DFT results

With PBEsol on HSE06 bands, we obtain for conduction-band electrons in zinc-blende cadmium selenide a drift mobility at 300 K of 1000 cm²/(V s), a weighted mobility at 300 K of 38 cm²/(V s), a diffusion coefficient at 300 K of 26 cm²/s, a momentum relaxation time at 300 K of 69 fs, an acoustic branches share of resistance to nearest 5 percent of 0.00 and a conductivity mass at 300 K of 0.12 m_e. With HSE06 with spin–orbit coupling, we obtain for Ag3SbO4 (P4_122) a undoped Seebeck coefficient (a, 600 K) of -681 μV/K, a undoped Seebeck coefficient (a, 900 K) of -494 μV/K, a undoped Seebeck coefficient (c, 600 K) of -777 μV/K and a undoped Seebeck coefficient (c, 900 K) of -549 μV/K. Calculations on As2Se2S (R3m) with r²SCAN (remark: signs depend on the cell's orientation) yield a second-harmonic coefficient (d22) of 290 pm/V, a second-harmonic coefficient (d31) of 153 pm/V and a second-harmonic coefficient (d33) of 140 pm/V. Calculations on Ca3MoO6 (P2_1/c) with r²SCAN yield a nearest neighbours (Mo–O) of 1.91 Å and a nearest neighbours (Ca–O) of 2.27 Å. With r²SCAN, we obtain for BaZrGe2O7 (C2) (at 600 K) a lattice thermal conductivity within one 100 nm grain (a) of 2.0 W/(m K), a lattice thermal conductivity within one 100 nm grain (b) of 1.4 W/(m K) and a lattice thermal conductivity within one 100 nm grain (c) of 2.1 W/(m K). Calculations on RbLiHfS3 (Cmcm) with r²SCAN yield an isochoric specific heat at 298 K of 0.363 J/(g K). Calculations on Fe3(BO3)2 (Pnnm) (at 300 K) with r²SCAN+U yield a frequency below which heat is carried in 100 nm grains (50%) of 89 cm-1 and a frequency below which heat is carried in 100 nm grains (90%) of 247 cm-1. With r²SCAN, we obtain for Sr3Gd4O9 (R3) (at 300 K) a frequency below which heat is carried (50%) of 48 cm-1 and a frequency below which heat is carried (90%) of 135 cm-1. Calculations on p-type carriers in Zr3TiO8 (I-42m) with HSE06 with spin–orbit coupling yield a highest power factor over relaxation time (300 K) of 25 ×10¹⁰ W/(m K² s), a highest power factor over relaxation time (600 K) of 49 ×10¹⁰ W/(m K² s) and a highest power factor over relaxation time (900 K) of 54 ×10¹⁰ W/(m K² s). With r²SCAN, we obtain for orthorhombic lanthanum scandate a highest polar longitudinal frequency of 653 cm-1. With HSE06 with spin–orbit coupling, we obtain for electrons in Ba(OH)2 (P21/c) a highest power factor over relaxation time (300 K) of 2.7 ×10¹⁰ W/(m K² s), a highest power factor over relaxation time (600 K) of 7.3 ×10¹⁰ W/(m K² s) and a highest power factor over relaxation time (900 K) of 13 ×10¹⁰ W/(m K² s). With r²SCAN, we obtain for scandium tellurate (P321) (remark: signs depend on the cell's orientation) a piezoelectric stress coefficient (e11) of 0.17 C/m² and a piezoelectric stress coefficient (e14) of 0.02 C/m². With HSE06 with spin–orbit coupling, we obtain for conduction-band electrons in tin(II) sulfide (P-1) a highest power factor over relaxation time (300 K) of 10 ×10¹⁰ W/(m K² s), a highest power factor over relaxation time (600 K) of 32 ×10¹⁰ W/(m K² s) and a highest power factor over relaxation time (900 K) of 55 ×10¹⁰ W/(m K² s). With r²SCAN, we obtain for ullmannite-type PdSbSe a highest mode slope of 1.9 cm-1/GPa, a highest mode Gruneisen parameter of 0.93, a least Gruneisen parameter of modes from 50 cm-1 of 0.0 and a bulk modulus of 91 GPa. With HSE06 with spin–orbit coupling, we obtain for LaAsTe (Pnma) a undoped carriers of each sign (300 K) of 6.4e+15 per cm³, a undoped carriers of each sign (600 K) of 9e+17 per cm³ and a undoped carriers of each sign (900 K) of 6.9e+18 per cm³. Calculations on Ni5O6 (C2/m) (at 300 K) with r²SCAN+U yield a frequency below which heat is carried in 100 nm grains (50%) of 112 cm-1 and a frequency below which heat is carried in 100 nm grains (90%) of 243 cm-1. Calculations on AgHgF4 (I4/mcm) (at 300 K) with r²SCAN yield a lattice thermal conductivity within one 100 nm grain (a) of 1.6 W/(m K), a lattice thermal conductivity within one 100 nm grain (b) of 1.6 W/(m K) and a lattice thermal conductivity within one 100 nm grain (c) of 1.9 W/(m K). With r²SCAN, we obtain for Nd3Si2O8Cl (Pnma) (at 300 K) a lattice thermal conductivity of 4.1 W/(m K), an isotopically pure lattice thermal conductivity of 4.2 W/(m K), a lattice thermal conductivity in 100 nm grains of 2.8 W/(m K), a lattice thermal diffusivity of 2.0 mm²/s, an isochoric heat capacity of 2.07 MJ/(m³ K) and a heat capacity weighted anharmonic linewidth percent of frequency of 1.5. With r²SCAN, we obtain for Zr3O3N2 (Cm) an elastic constant (C11) of 318 GPa, an elastic constant (C12) of 148 GPa, an elastic constant (C13) of 107 GPa, an elastic constant (C22) of 306 GPa, an elastic constant (C23) of 123 GPa and an elastic constant (C33) of 318 GPa. Calculations on Ca5MnSe6 (C2/m) with r²SCAN+rVV10 yield a rms displacement at 298 K (Ca, a) of 0.096 Å, a rms displacement at 298 K (Ca, b) of 0.095 Å, a rms displacement at 298 K (Ca, c) of 0.096 Å, a rms displacement at 298 K (Mn, a) of 0.127 Å, a rms displacement at 298 K (Mn, b) of 0.128 Å and a rms displacement at 298 K (Mn, c) of 0.128 Å. Calculations on conduction-band electrons in Ca3ZnO4 (P4/mmm) with HSE06 with spin–orbit coupling yield a highest power factor over relaxation time (300 K) of 2.6 ×10¹⁰ W/(m K² s), a highest power factor over relaxation time (600 K) of 7.1 ×10¹⁰ W/(m K² s) and a highest power factor over relaxation time (900 K) of 12 ×10¹⁰ W/(m K² s). Calculations on p-type carriers in Ba2Sn (Pnma) with HSE06 with spin–orbit coupling yield a Seebeck coefficient at 900 K (doping 1e+18 per cm³) of -82 μV/K, a Seebeck coefficient at 900 K (doping 1e+19 per cm³) of 146 μV/K, a Seebeck coefficient at 900 K (doping 1e+20 per cm³) of 226 μV/K and a Seebeck coefficient at 900 K (doping 1e+21 per cm³) of 106 μV/K. Calculations on Ca2FeNbO6 (P2_1/c) (at 300 K) with r²SCAN+U yield a lattice thermal conductivity of 5.1 W/(m K), an isotopically pure lattice thermal conductivity of 5.1 W/(m K), a lattice thermal conductivity in 100 nm grains of 3.9 W/(m K), a lattice thermal diffusivity of 1.8 mm²/s, an isochoric heat capacity of 2.80 MJ/(m³ K) and a heat capacity weighted anharmonic linewidth percent of frequency of 2.5. Calculations on Ga4SiO8 (C2/m) with r²SCAN yield an isochoric specific heat at 298 K of 0.520 J/(g K). Calculations on AgFeV2O7 (P-1) with r²SCAN+U yield a rms displacement at 298 K (V, a) of 0.076 Å, a rms displacement at 298 K (V, b) of 0.082 Å, a rms displacement at 298 K (V, c) of 0.072 Å, a rms displacement at 298 K (O, a) of 0.115 Å, a rms displacement at 298 K (O, b) of 0.113 Å and a rms displacement at 298 K (O, c) of 0.117 Å. Calculations on YBi2Cu2O4Se2 (I4/mmm) with r²SCAN yield a volume of 17 Å³ per atom. As measured, YBi2Cu2O4Se2 (I4/mmm) has a volume of 16.58 Å³/atom (diffraction). Calculations on La6PtO12 (R-3) with r²SCAN yield a vibrational free energy (50 K) of 51 meV/atom, a vibrational free energy (100 K) of 49 meV/atom, a vibrational free energy (200 K) of 36 meV/atom, a vibrational free energy (298 K) of 15 meV/atom, a vibrational free energy (600 K) of -88 meV/atom and a vibrational free energy (1000 K) of -283 meV/atom. With r²SCAN, we obtain for SrSbO2Cl (Cmcm) a vibrational free energy (50 K) of 46 meV/atom, a vibrational free energy (100 K) of 43 meV/atom, a vibrational free energy (200 K) of 28 meV/atom, a vibrational free energy (298 K) of 4 meV/atom, a vibrational free energy (600 K) of -111 meV/atom and a vibrational free energy (1000 K) of -321 meV/atom. Calculations on conduction-band electrons in rubidium tetrafluoroaurate (I4/mcm) with HSE06 with spin–orbit coupling yield a Seebeck coefficient at 900 K (doping 1e+18 per cm³) of -807 μV/K, a Seebeck coefficient at 900 K (doping 1e+19 per cm³) of -609 μV/K, a Seebeck coefficient at 900 K (doping 1e+20 per cm³) of -410 μV/K and a Seebeck coefficient at 900 K (doping 1e+21 per cm³) of -209 μV/K. With HSE06 with spin–orbit coupling, we obtain for p-type carriers in Pt5TlAs (P4/mmm) a Seebeck coefficient at 600 K (doping 1e+18 per cm³) of -3 μV/K, a Seebeck coefficient at 600 K (doping 1e+19 per cm³) of -3 μV/K, a Seebeck coefficient at 600 K (doping 1e+20 per cm³) of -2 μV/K and a Seebeck coefficient at 600 K (doping 1e+21 per cm³) of 6 μV/K. Calculations on p-type carriers in MgAl4O7 (C2/c) with HSE06 with spin–orbit coupling yield a Seebeck coefficient at 300 K (doping 1e+18 per cm³) of 639 μV/K, a Seebeck coefficient at 300 K (doping 1e+19 per cm³) of 442 μV/K, a Seebeck coefficient at 300 K (doping 1e+20 per cm³) of 253 μV/K and a Seebeck coefficient at 300 K (doping 1e+21 per cm³) of 113 μV/K. With r²SCAN with spin–orbit coupling, we obtain for holes in Cd5SeS4 (R3m) a Seebeck coefficient at 900 K (doping 1e+18 per cm³) of 592 μV/K, a Seebeck coefficient at 900 K (doping 1e+19 per cm³) of 402 μV/K, a Seebeck coefficient at 900 K (doping 1e+20 per cm³) of 220 μV/K and a Seebeck coefficient at 900 K (doping 1e+21 per cm³) of 94 μV/K.